Crystal	Space group	System	expt.	Method	Result
As1 Ca1 Na1 O4	Cmcm	-	-	AFQMC on cohesion (against r²SCAN)	auxiliary-field quantum Monte Carlo correction to the cohesive energy -0.01 eV atom⁻¹
Al2 Si1 Te1	P3̄m1	-	-	HSE06	calculated energy band gap 0.47 eV
Cu2 Mg1 S3 Se1 Si1	Pmn2₁	-	-	r²SCAN+rVV10	magnetization M 0.00 μB per atom
Al6C3N2	R-3m	-	-	r²SCAN	B0 178 GPa
Ga2 Ge1 N4 Zn1	I4̄2m	-	-	r²SCAN	density ρ 6.10 g/cm^3; formation energy ΔEcp relative to the most competing phases 6 meV/atom; atomization energy per atom 4.26 eV atom⁻¹
Mg₃TeO₆ (magnesium orthotellurate)	R3̄	-	-	diffusion Monte Carlo on cohesion (with LDA's fixed nodes, against r²SCAN)	cohesive energy correction ΔE_coh from diffusion quantum Monte Carlo -0.20 eV atom⁻¹
Fe13 Ir3	P4/mmm	-	-	r²SCAN	magnetization M 2.42 μB per atom
ZnAl2GeN4	I-42m	-	-	r²SCAN	enthalpy of formation -0.97 eV atom⁻¹
AlN (aluminium nitride)	F4̄3m	(1 1 0)-oriented surface	AlN (P63mc): ionisation energy 9.5 eV (air-exposed epitaxial film, unchanged after sputter and anneal, synchrotron ARUPS)	r²SCAN+rVV10	ionization potential 5.85 eV
Ba1 In2 S2 Te2	Cccm	-	-	r²SCAN+rVV10	B0 29 GPa
Ba2CaSbO5F	I4mm	(211) surface	-	r²SCAN	surface energy 1.02 J m-2
Ge1 La1 Pt1	I4₁md	-	bulk modulus 144 GPa (tetragonal, non-centrosymmetric ordered alpha-ThSi2 type, 300 K, high-pressure synchrotron powder XRD)	r²SCAN	B0 108 GPa